{"compound": "delafossite CoO2Pt", "system": "uniaxially strained by +2% along [0001]", "method": "PET-OMat-S (machine-learned potential)", "energy relative to the unstrained cell [meV/atom]": 6.554, "uniaxial stress, positive in tension [GPa]": 9.866}
{"compound": "hcp La", "space_group": "P63/mmc, hexagonal", "method": "PBEsol", "remark": "doubtful: the k-mesh, or the interpolation on it, may be too coarse", "mean distance to the nearest neighbour [Å]": 3.648, "shortest distance from La to its first shell of neighbours [Å]": 3.648, "longest distance from La to its first shell of neighbours [Å]": 3.658}
{"compound": "AlAs2B3N2", "space_group": "P3m1, trigonal", "method": "LDA", "remark": "doubtful: it includes the strain energy of another functional's geometry", "formation energy [eV/atom]": 0.11}
{"compound": "N3Sc2Y", "space_group": "P-3m1, trigonal", "system": "uniaxially strained by +1% along [0001]", "method": "PBE", "remark": "doubtful: the gap is so narrow that the bands may be crossed or inverted", "calculated band gap [eV]": 0.03}
{"compound": "GeHfO8Sn2", "space_group": "Pmmm, orthorhombic", "method": "MACE-MPA-0 (machine-learned potential)", "bulk modulus [GPa]": 187}
{"compound": "BiILuNa", "space_group": "P4/mmm, tetragonal", "method": "MACE-MPA-0 (machine-learned potential)", "formation energy [eV/atom]": -0.86}
{"compound": "Al2InN6Sc3", "space_group": "P3m1, trigonal", "system": "in the unit cell of InGa3Al2N6", "method": "HSE06", "calculated band gap [eV]": 3.14}
{"compound": "Ca2LaCP", "space_group": "P4mm", "method": "MACE-MPA-0 (machine-learned potential)", "volume [Å³/atom]": 24.7}
{"compound": "ordered Sn0.2Si0.8C", "space_group": "I-4, tetragonal", "method": "PBEsol", "bulk modulus [GPa]": 202}
{"compound": "ordered BaZr0.5Ti0.5O3", "space_group": "P4mm, tetragonal", "system": "-1% biaxial strain parallel to (001)", "method": "PBE", "electron effective mass [m_e]": 0.65}
{"compound": "AlFPbS2", "space_group": "P4/mmm, tetragonal", "method": "LDA", "lowest optical phonon at the zone centre (negative if imaginary) [cm⁻¹]": -25.03}
{"compound": "KNaNbO6Sb", "space_group": "F-43m, cubic", "method": "HSE06@PBE", "calculated smallest direct gap [eV]": 4.161}
{"compound": "tetragonal InLiO2", "system": "+3.6% biaxial strain parallel to (100)", "method": "mBJ", "calculated band gap [eV]": 3.48, "experiment": "unstrained InLiO2 (tetragonal, I41/amd): band gap = 4.0 eV (powder, UV-vis diffuse reflectance)"}
{"compound": "SrAuSi3", "space_group": "I4mm", "system": "+2.25% biaxial strain in the (001) plane, other dimensions held", "method": "revPBE+D3(BJ)", "remark": "doubtful", "energy relative to the unstrained cell [meV/atom]": 11.95}
{"compound": "ordered MoSe0.5Te1.5", "space_group": "P3m1, trigonal", "system": "+0.5% biaxial strain parallel to (0001)", "method": "GW (G0W0@PBE)", "calculated band gap [eV]": 0.92}
{"compound": "Al9CdMnMo", "space_group": "P-6m2, hexagonal", "method": "MACE-MPA-0 (machine-learned potential)", "remark": "doubtful: it relaxed to a cell whose proportions differ from the given one's by over 8%", "volume [Å³/atom]": 17.0}
{"compound": "ordered Hf0.75Ti0.25S2", "space_group": "P2/m, monoclinic", "method": "PBE+D3(BJ)", "remark": "without LO-TO splitting", "highest zone-center phonon [cm-1]": 342}
{"compound": "FeO6Pb2Ta", "space_group": "P4/mmm, tetragonal", "system": "+1.6% biaxial strain parallel to (001)", "method": "PET-OMat-S (machine-learned potential)", "remark": "not the ground state", "energy relative to the unstrained cell [meV/atom]": 6.501, "mean in-plane stress, positive in tension [GPa]": 4.758}
{"compound": "SnSi3CGe3", "space_group": "Cm", "system": "+1.5% biaxial strain in the (010) plane, other dimensions held", "method": "LDA", "density of states within about 0.2 eV of the Fermi level [states/eV per atom]": 0.182}
{"compound": "CPbSiSn", "space_group": "Pmm2, orthorhombic", "method": "PBEsol", "density of states within about 0.2 eV of the Fermi level [states/eV per atom]": 0.296}
{"compound": "ordered Sn0.25Si0.75O2", "space_group": "C2/m, monoclinic", "system": "in the unit cell of GeSi3O8", "method": "HSE06@PBE", "calculated band gap [eV]": 6.12}
{"compound": "Cd2OS", "space_group": "P3m1, trigonal", "system": "+3.6% biaxial strain parallel to (0001)", "method": "PET-OMat-S+D3(BJ) (machine-learned potential)", "volume [Å³/atom]": 21.3}
{"compound": "MoSn2", "space_group": "P6222, hexagonal", "method": "PBE", "volume [Å³/atom]": 20.2}
{"compound": "CuGaSeTe", "space_group": "P3m1, trigonal", "method": "PET-OMat-S (machine-learned potential)", "remark": "doubtful: it includes the strain energy of another functional's geometry", "formation energy [eV/atom]": -0.10}